First-principles data

Calculations on Ge₂V₂O₇ (C2/c) with r²SCAN+U yield an E_form of -2.1 eV/atom.

Calculations on Rb2PdTe (Cmcm) with HSE06 yield an E_form of -0.8 eV/atom.

With r²SCAN+rVV10, we obtain for anti-K2NiF4-type K₄OBr₂ an E_form of -1.7 eV/atom.

With r²SCAN+rVV10, we obtain for Ti₃MoC₃ (Cmcm) an E_form of -0.8 eV/atom.

Calculations on BaGeF₆ (R3̄m) with r²SCAN+rVV10 yield an E_form of -3.4 eV/atom.

With r²SCAN, we obtain for Lu₂O₂(O₂) (C2/m) an E_form of -3.2 eV/atom.

Calculations on CsPb2F6 (Fm-3m) with r²SCAN+rVV10 yield an E_form of -2.5 eV/atom.

With PBEsol, we obtain for ZrNb₂Be₂Ge₂ (Immm) an E_form of -0.6 eV/atom.

Calculations on CsPbSb (C2/m) with r²SCAN yield an E_form of -0.5 eV/atom.

Calculations on HgZn₁₀Tl (I4₁/amd) with PBEsol yield an E_form of 0.0 eV/atom.

With r²SCAN+rVV10, we obtain for TlNdSe2 (R-3m) an E_form of -1.6 eV/atom.

With r²SCAN, we obtain for orthorhombic MgSiN₂ an E_form of -1.4 eV/atom.

With r²SCAN, we obtain for Na₂Mg₃Te₄ (Pm) an E_form of -1.1 eV/atom.

Calculations on B-type Gd₂O₃ with r²SCAN yield an E_form of -3.7 eV/atom. As measured, it has a formation enthalpy of -1824 kJ/mol (powder, 298 K, solution calorimetry).

Calculations on TlPbZrTaO6 (Pmn21) with r²SCAN yield an E_form of -2.6 eV/atom.

With r²SCAN, we obtain for BaCaN4 (C2/m) an E_form of -0.6 eV/atom.

Calculations on AgCuSiTe₃ (Cc) with r²SCANh yield an E_form of -0.1 eV/atom.

Calculations on LiAgGa₂Se₄ (I4̄) with r²SCAN yield an E_form of -0.8 eV/atom.

Calculations on Ti2Ta3V3O16 (P1) with r²SCAN yield an E_form of -3.0 eV/atom.

Calculations on CsCuZnTiSe4 (Ama2) with HSEsol yield an E_form of -1.1 eV/atom.

With r²SCAN+rVV10, we obtain for ordered Mg₀.₂Hg₀.₈Se (I4̄m2) an E_form of -0.5 eV/atom.

With r²SCAN, we obtain for Sr₃Al₂Ge₂ (Immm) an E_form of -0.6 eV/atom.

Calculations on HfSnO4 (P21212) with r²SCAN yield an E_form of -2.8 eV/atom.

Calculations on Ni6GeSi (Fm-3m) with r²SCAN yield an E_form of -0.3 eV/atom.

With r²SCANh, we obtain for LaHfTaO6 (Pna21) an E_form of -3.6 eV/atom.

With HSE06, we obtain for Y₄O₅S (P3̄m1) an E_form of -3.5 eV/atom.

With r²SCAN+rVV10, we obtain for ordered K₀.₅Li₅.₅BP₃O₈ (Imm2) an E_form of -2.3 eV/atom.

With r²SCAN, we obtain for ordered W₀.₅Mo₀.₅Te₂ (Pmma) an E_form of -0.2 eV/atom.

Calculations on C6H8BN3 (Cc) with r²SCAN+D4 yield an E_form of 0.0 eV/atom.

Calculations on K₂BaBi₂ (R3̄m) with r²SCAN+rVV10 yield an E_form of -0.7 eV/atom.

With r²SCAN+rVV10, we obtain for Ge₁₀Te₃ (Im3̄) an E_form of 0.0 eV/atom.

Calculations on Li₂CaAg₄ (I4/mmm) with r²SCAN yield an E_form of -0.2 eV/atom.